{"formula": "orthorhombic Ta₂Rh₃", "sg": "Fdd2", "xc": "r2SCAN", "near-Fermi-level density of states (DOS, window half-width ≈ 0.2 eV) [states/eV per atom]": 0.640}
{"formula": "3R-WS2", "sg": "R3m", "case": "sheet, 1 layer", "xc": "r²SCAN+D3(BJ)", "IP [eV]": 5.89, "experimental value": "WS2 (R3m): ionisation energy = 5.74 eV (film, 1 layer)"}
{"formula": "monoclinic La₆CO₅", "sg": "C2/m", "xc": "r²SCAN+D3(BJ)-ATM", "cell volume per atom [Å^3/atom]": 17.6}
{"formula": "Li2GeZrSe4", "sg": "P2/m", "xc": "r2SCAN", "calculated energy gap between occupied and unoccupied states [eV]": 0.099}
{"formula": "trigonal CdCo₂F₆", "sg": "P-31m", "case": "Al substituting for Co, 1 in 6", "xc": "BLYP", "total spin moment m_s of the cell [μ_B]": 14, "maximum local spin moment [μ_B]": 2.559}
{"formula": "Ta5Cr", "sg": "C2/m", "xc": "LDA", "near-Fermi-level density of states (DOS, window half-width ≈ 0.2 eV) [states/eV per atom]": 1.239}
{"formula": "Hf2FeCu", "sg": "Fm-3m", "xc": "PBEsol", "compression modulus [GPa]": 161}
{"formula": "triclinic HfTaSe₂Te₂", "sg": "P-1", "case": "neutral Te-on-Se antisite (next to 2 Hf and 1 Ta), 24-atom cell", "xc": "optPBE-vdW", "near-Fermi-level density of states (DOS, window half-width ≈ 0.4 eV) [states/eV per atom]": 0.484}
{"formula": "orthorhombic ZnGaAlO₄", "sg": "Imma", "xc": "PBEsol", "low-frequency dielectric constant": 10.0}
{"formula": "rhombohedral Sc₃Pd₂", "sg": "R-3", "case": "Hf substituting for Sc (10-fold site), 1 in 18", "xc": "r²SCAN+SOC", "substitution energy E_sub [eV]": 0.57}
{"formula": "orthorhombic ordered Mg₀.₂₅Cd₀.₂₅Zn₀.₅Se", "sg": "Pmm2", "case": "neutral Zn-on-Cd antisite, 32-atom cell", "xc": "HSE06", "calculated widest band gap in the vicinity of the Fermi level [eV]": 2.272, "calculated energy gap between occupied and unoccupied states [eV]": 2.272}
{"formula": "tetragonal V₂MoPd (1 1 0) surface", "sg": "P4/mmm", "case": "6.5 Å film", "xc": "HSE12s+SOC", "remark": "doubtful: it includes the strain energy of another functional's geometry", "surface energy per unit area [J m⁻²]": 2.26}
{"formula": "rhombohedral Y₈C₃N", "sg": "R-3m", "xc": "BLYP", "calculated band gap [eV]": 0.00}
{"formula": "cubic SnO₂ (0 0 1) surface", "sg": "Fd-3m", "case": "6.7 Å film", "xc": "HSE06@PBE", "IP [eV]": 7.54, "experimental value": "SnO2 (P42/mnm): ionisation energy = 7.9 eV"}
{"formula": "triclinic Sb₆Se₄S₂Te₃", "sg": "P-1", "xc": "r2SCAN", "CBM effective mass [mₑ]": 0.16}
{"formula": "tetragonal ordered In₀.₅Ga₀.₅P₀.₅As₀.₅", "sg": "P-4m2", "xc": "HSE06", "lattice constant a [angstrom]": 4.084, "unit cell dimension c [angstrom]": 11.63}